First-principles data

Compound & Symmetry & System & Method & Remark & Computed E_g [eV] & observed \\
\hline
Ir6Al2B & Fm-3m & (111) surface, 9.1 Å film & vdW-DF-cx & - & 0.00 & - \\
Rh4Pt5Zn intermetallic & No. 123 & - & DFT-r2SCAN & - & 0.00 & - \\
RhCo2Ni intermetallic & No. 139 & (100) facet, slab thickness = 3.6 Å & DFT-PBEsol & - & 0.00 & - \\
Fr2MgSe2 & Ibam & - & DFT-PBEsol & - & 1.84 & - \\
Cd3HgSeS3 & No. 38 & - & DFT-PBEsol & - & 0.27 & - \\
Ag2InGaGeO6 & C2 & - & DFT-PBEsol & - & 0.71 & - \\
barium copper oxide BaCuO4 & No. 2 & - & r2SCANh & - & 1.91 & - \\
MgBiS2Br & - & slab cut parallel to the (100) plane, ~13 Å thick, indexed on the ordered crystal's axes, outermost Bi replaced by In & HISS & - & 2.75 & - \\
TiTaMoIr intermetallic & - & slab cut parallel to the (110) plane, thickness of about 9 Å, with substitution of the outermost Ir by Rh & DFT-HSE06 & - & 0.00 & - \\
CoNi2 intermetallic & No. 141 & (001) facet, slab thickness = 20.7 Å & BEEF-vdW & - & 0.00 & - \\
Ag3Hg2In3Se8 & P-4 & - & DFT-PBEsol & - & 0.00 & - \\
SbSe & No. 12 & freestanding sheet, 3-layer stack & TM & - & 0.00 & - \\
silver gold sulfide AgAuS2 & No. 12 & (010) facet, slab thickness = 7.2 Å & DFT-PBEsol & - & 0.00 & - \\
Pt6AuCu5 intermetallic & No. 71 & (010) facet, slab thickness = 10.9 Å & DFT-HSE06 & - & 0.00 & - \\
ScRhPtZn intermetallic & No. 216 & - & vdW-DF2 & - & 0.00 & - \\
CuGaGe3 & P3121 & - & optPBE-vdW & - & 0.00 & - \\
barium zinc aluminum silicide BaZnAlSi2 & No. 119 & (100) facet, slab thickness = 8.9 Å & DFT-PBEsol & - & 0.00 & - \\
Ta4V3 intermetallic & No. 12 & - & WC & - & 0.00 & - \\
hafnium titanium vanadium nitride HfTi2V2N5 & No. 139 & (110) facet, slab thickness = 8.5 Å & HISS & - & 0.00 & - \\
lanthanum yttrium sulfide LaY3S6 & No. 11 & - & DFT-HSE06 & - & 1.89 & - \\
hafnium rhodium silicide HfRhSi & - & slab cut parallel to the (100) plane, thickness of about 13 Å, with substitution of the outermost Hf by Nb & DFT-HSE06 & - & 0.00 & - \\
Ti3Mo2Al intermetallic & No. 123 & - & DFT-HSE06 & - & 0.00 & - \\
Cr3B2 & P4/mbm & (101) surface, 7.6 Å film & HISS & - & 0.00 & bulk Cr3B2 (phase not stated): band gap 0 eV (metallic, no gap) \\
yttrium copper oxide Y2Cu2O5 & No. 12 & - & vdW-DF3-opt2 & - & 0.00 & - \\
HfTaSeTe3 & No. 6 & - & DFT-HSE06 & - & 0.00 & - \\
MgMoO4 (magnesium molybdate) & No. 15 & freestanding sheet, 2-layer stack & r2SCAN+D3(BJ)-ATM & - & 3.53 & MgMoO4 (C2/m): optical gap 4.97 eV (the energy at which the edge's Urbach tails converge, from 100 to 500 K, by optical absorption, on a single crystal) \\
yttrium palladium germanide YPd2Ge2 & No. 139 & (100) facet, slab thickness = 6.3 Å & DFT-PBEsol & - & 0.00 & - \\
potassium iron chloride KFeCl3 & No. 12 & - & M06-SX & - & 3.53 & - \\
MnPt3O8 & R-3m & sheet, 1 layer & DFT-HSE06 & not the ground state & 2.91 & - \\
TaW4S8Se2 & No. 8 & freestanding sheet, 2-layer stack & HSE06+D3(BJ) & - & 0.00 & - \\
TiTa2Te4 & C2/m & (110) surface, 6.9 Å film & DFT-PBEsol & - & 0.00 & - \\
potassium silver chloride K4AgCl5 & No. 79 & (100) facet, slab thickness = 9.5 Å & r2SCAN+D4 & - & 3.62 & - \\